Simulation summary

When MgZn3Se2Te2 (space group Cmm2) is calculated with r²SCAN0 (remark: doubtful), the extinction coefficient at 589 nm is 0.000.
When AuEu2Ge (space group Fm-3m) (shear strain of +0.75% between the [001] and [110] directions) is calculated with PBEsol, the net spin moment is 3.4 μB/atom.
When VF3 (space group Pm-3m) (parallel magnetic moments) is calculated with LDA, the atomic volume is 14 Å3/atom. Experimentally, VF3 (R-3c) has a volume of 12.95 Å³/atom (diffraction).
We ran HSE06 on Cu2NaKRb2P2 (space group Pm) and found that its calculated smallest direct gap is 1.849 eV.
When CSi5 (space group R32) ((0001) plane strained biaxially by -0.5%) is calculated with HSE06, the calculated smallest direct gap is 1.456 eV, the energy difference ΔE with respect to the unstrained lattice is 0.804 meV atom⁻¹ and the average in-plane stress (tensile positive) is -1.591 GPa.
We ran r2SCAN on CuAu-type InCuS2 (-0.5% [110] uniaxial strain) and found that its median of the energy distribution of optical transitions is 4.556 eV, its energy difference ΔE with respect to the unstrained lattice is 0.087 meV atom⁻¹ and its uniaxial stress (+ tensile, − compressive) is -0.220 GPa.
We ran r²SCAN-L on Au2U (space group Cmmm) ((001) plane strained biaxially by +3%) (remark: doubtful: the cells may be in different spin or electronic states, so their differences needn't come from the stated change) and found that its D(E) averaged from about 0.4 eV below to about 0.4 eV above EF is 1.199 states/eV per atom and its maximum atom-resolved spin moment is 2.917 Bohr magnetons. As measured, unstrained Au2U (P6/mmm) has an ordered moment of 1 μB (for U, 2 K, magnetometry and neutron diffraction).
When C7H4I2Se (space group P2_1/m) (constrained to the C7H4Br2Se lattice) is calculated with rVV10 (remark: doubtful), the me* is 1.49 m₀.
When In2AuAg3MgCa (space group R3m) (50% unlike-species pairs, R3m ordering) is calculated with PBEsol, the mass density is 8.588 g/cc, the mean NN distance is 2.833 Å, the unit-cell parameter a is 4.767 Å and the cell length c is 48.03 Å.
We ran PBEsol on PdIr3Sc2Si4 (space group P-4m2) and found that its calculated band gap is 0.0 eV.
When C12H12S4 (space group C2/m) (under 4.5 GPa pressure) is calculated with HSEsol, the calculated band gap is 2.6 eV.
When Ag3CoSr4 (space group R-3m) is calculated with r²SCAN+rVV10 (remark: not the ground state), the net spin moment is 0.2 μB/atom.
When Cu8U3ScSi8 (space group I4mm) is calculated with HSE06, the D(E) averaged from about 0.4 eV below to about 0.4 eV above EF is 0.261 states/eV per atom, the near-EF spin polarization is 9.40 % and the maximum atom-resolved spin moment is 1.989 Bohr magnetons.
We ran PBEsol on CeVO4 (space group C2/c) (on the lattice of CeNbO4) and found that its mean NN distance is 1.853 Å and its mean V-site bond distance (CN = 4) is 1.745 Å.
When PtBiSe (space group Pmn21) is calculated with PBEsol, the Debye temperature from elastic constants is 188.8 K.
We ran rev-vdW-DF2 on SnZn4Se4Te (space group R3m) and found that its ΔHf is -0.4 eV atom⁻¹.